* monoclinic Al2GaPAs2 in Pm, no. 6: DFT-PBE lattice constant a 6.928 Å, lattice constant b 4.004 Å, lattice constant c 9.800 Å
* trigonal HgCdSSe in P3m1, no. 156: DFT-PBE lattice constant a 4.318 Å, lattice constant c 7.043 Å, density 6.190 g/cm³, mean distance to the nearest neighbour 2.610 Å, shortest distance between two atoms 2.577 Å
* orthorhombic TaPb2ScO6 in Amm2, no. 38, Cu_Pb, site fraction 1/8: r2SCAN+rVV10 computed widest gap near the Fermi level 1.613 eV, computed gap between filled and empty levels 1.330 eV
* Ga2GeSiO7 in Cm, (010) surface, 12.4 Å film: DFT-PBEsol electron affinity 4.93 eV
* tetragonal AuI in P42/ncm, no. 138, isolated sheet, 1 layer thick: rVV10 electron affinity 3.27 eV
* monoclinic Bi2Sb2Se3Te2S in Pm, no. 6: PBEsol+D3(BJ) (remark: doubtful: it includes the strain energy of another functional's geometry) energy of mixing from Bi2Sb2Se3Te3 and Bi2Sb2Se3S3 in the Pm structure -21.00 meV/atom
* Si4GeC3 in P1: DFT-PBEsol mean distance from C to its 4 nearest neighbours 1.895 Å
* 6H-ZnS in P63mc, (10-10) surface, 4.4 Å film: DFT (LDA) electron affinity 4.19 eV; vs experimental value: ZnS (phase not stated): electron affinity = 3.9 eV (300 K)
* w-BN(11-20) slab, t_film = 5.1 Å: DFT-r2SCAN computed smallest direct gap 4.559 eV; vs experimental value: BN (hexagonal (layered), P63/mmc): smallest direct gap = 6.42 eV (film, 300 K, photocurrent excitation spectroscopy)
* trigonal Hg2SeTe(11-20) slab in P3m1, no. 156, t_film = 8.8 Å: DFT (LDA) ionization energy 5.36 eV
* Li4TeSeO8 in Amm2: DFT-r2SCAN formation energy -1.55 eV/atom
* monoclinic InGaYN3 in Cm, no. 8: DFT (LDA) volume 14.3 Å³/atom
* orthorhombic PbMg(100) slab in Pmma, no. 51, t_film = 10.7 Å: PBE+D3(BJ) (remark: doubtful: it includes the strain energy of another functional's geometry) surface energy 0.58 J/m2
* rhombohedral Co9MoNb2 in R3m, no. 160: DFT-PBEsol volume 11.3 Å³/atom
* Sc2MnGeTe5 in P3m1, neutral Mn vacancy, 36-atom cell: DFT (LDA) (remark: doubtful: the moment doesn't fit the electron count, so bands are partly filled on this k-mesh) net spin moment of the cell 13.64 μB, largest spin moment on one atom 4.321 μB
* tetragonal Zr3GeO8 in I-42m, no. 121, Sc_Zr (4-fold site), site fraction 1/6: DFT-r2SCAN substitution energy 2.89 eV
* Cs3CuO in P63/mmc: DFT-PBEsol mean electron effective mass 0.53 m_e
* sphalerite-type CdSe: DFT-r2SCAN computed band gap 1.02 eV; vs experimental value: band gap = 1.7 eV (sphalerite, 300 K, direct)
* 2H-TaS2, isolated sheet, layer count 4: LDA (VWN) density of states within about 0.2 eV of the Fermi level 0.756 states/eV per atom
* B2 CoFe in Pm-3m, (110) surface, 4.0 Å film: DFT (LDA) (remark: doubtful: it includes the strain energy of another functional's geometry) surface energy 2.99 J/m2
* orthorhombic W2Ti(100) slab in Fmmm, no. 69, t_film = 6.3 Å: EAM (force field) surface energy 2.46 J/m2
* Hf3ZrO8 in I-42m, neutral H interstitial, 24-atom cell, from the pure elements: DFT-PBE formation energy 2.80 eV
* monoclinic GaIn2Sb3 in Cm, no. 8, Se_Sb (next to 2 Ga and 2 In), site fraction 1/15: DFT-PBEsol (remark: doubtful) substitution energy -0.34 eV
* Mo in Im-3m, (110) surface, 8.9 Å film: PW91 work function 4.21 eV; vs experimental value: work function = 4.95 eV ((110) face)
* rock-salt ScN in Fm-3m: DFT-PBE density of states within about 0.2 eV of the Fermi level 0.020 states/eV per atom
* rhombohedral BiSnSbTe4 in R3m, no. 160, isolated sheet, 1 layer thick: rev-vdW-DF2 (remark: doubtful) electron affinity 4.47 eV
* In2Y3Al3N8 in Pm: DFT-PBE mean distance from In to its 4 nearest neighbours 2.181 Å
* trigonal Al3GaN4 in P3m1, no. 156, neutral V_Al (site 1 of 3), 32-atom supercell at +3% equibiaxial strain parallel to (0001), pure elements as reservoirs: SevenNet-l3i5 (machine-learned potential) formation energy 8.92 eV
* TaNbC2 in R-3m, V substituting for Nb, 1 in 7: rSCAN density of states within about 0.4 eV of the Fermi level 0.324 states/eV per atom
* trigonal HgCd2S2Te(11-20) slab in P3m1, no. 156, t_film = 8.6 Å: DFT-PBE (remark: doubtful: it includes the strain energy of another functional's geometry) surface energy 0.17 J/m2
* AlB2-type TaB2 in P6/mmm, (11-20) surface, 9.3 Å film: DFT-PBEsol density of states within about 0.2 eV of the Fermi level 0.280 states/eV per atom
* Ge2NBr in Pmn21, sheet, 2 layers: PBE0@PBE ionization energy 6.10 eV